First-principles data

Task: estimate the r²SCAN result for Ni$_5$Cu$_2$Be$_5$Zn$_2$ (space group #123).
Answer: resistivity at 300 K of a square wire 8 nm wide in r2SCAN 19.1 μΩ cm

Q: What does Boltzmann transport with scattering in proportion to the density of states (r²SCAN's bands fitted to HSE06's, with spin-orbit coupling) give for ZnPo (space group F-43m)?
A: The Seebeck coefficient without doping at 300 K, with scattering in proportion to the density of states is -67 μV/K and the Seebeck coefficient with 10²⁰ holes per cm³ at 300 K, with scattering in proportion to the density of states is 39 μV/K.

Q: What does r²SCAN+rVV10 give for Hg$_2$GeTe$_4$ (space group #82) (temperature: 300)?
A: The lattice thermal conductivity in its best direction at 300 K by the Boltzmann equation in r2SCAN is 1.24 W/(m K), the mean lattice thermal conductivity with one isotope of each element at 300 K by the Boltzmann equation in r2SCAN is 1.10 W/(m K), the share of the heat-carrying phonons' scattering that is by four-phonon collisions at 300 K by the Boltzmann equation in r2SCAN is 17.6 %, the free path beyond which half of the heat is carried at 300 K by the Boltzmann equation in r2SCAN is 59.1 nm, the lattice thermal conductivity along a at 300 K by the Boltzmann equation in r2SCAN is 1.24 W/(m K) and the lattice thermal conductivity along b at 300 K by the Boltzmann equation in r2SCAN is 1.24 W/(m K).
In the lab, Hg2GeTe4 (I-4) shows a thermal conductivity of 1 W/(m K) (polycrystal, 323 K, less the electrons' part).

Q: What does r²SCAN give for the (114) facet of Li$_8$Cr$_3$Si$_6$F$_6$ (space group #139)?
A: The work function is 3.10 eV.

Q: What does r²SCAN give for MoRe$_4$N$_3$ (space group #187)?
A: The magnetic moment is 0.00 μB/atom.

Task: estimate the G0W0@HSE06 result for Au$_3$Sn$_2$Ge$_3$As$_6$ (space group #217) (start: HSE06).
Answer: least direct gap by G0W0 from HSE06 0.27 eV and excess of the least direct gap over the band gap by G0W0 from HSE06 0.00 eV

Q: What does r²SCAN give for the (11-1) facet of chromium(III) tantalate (space group #13)?
A: The surface energy is 1.29 J/m2.

Task: estimate the r²SCAN result for the (001) surface of HfTiN2 (space group I41/amd).
Answer: work function 2.32 eV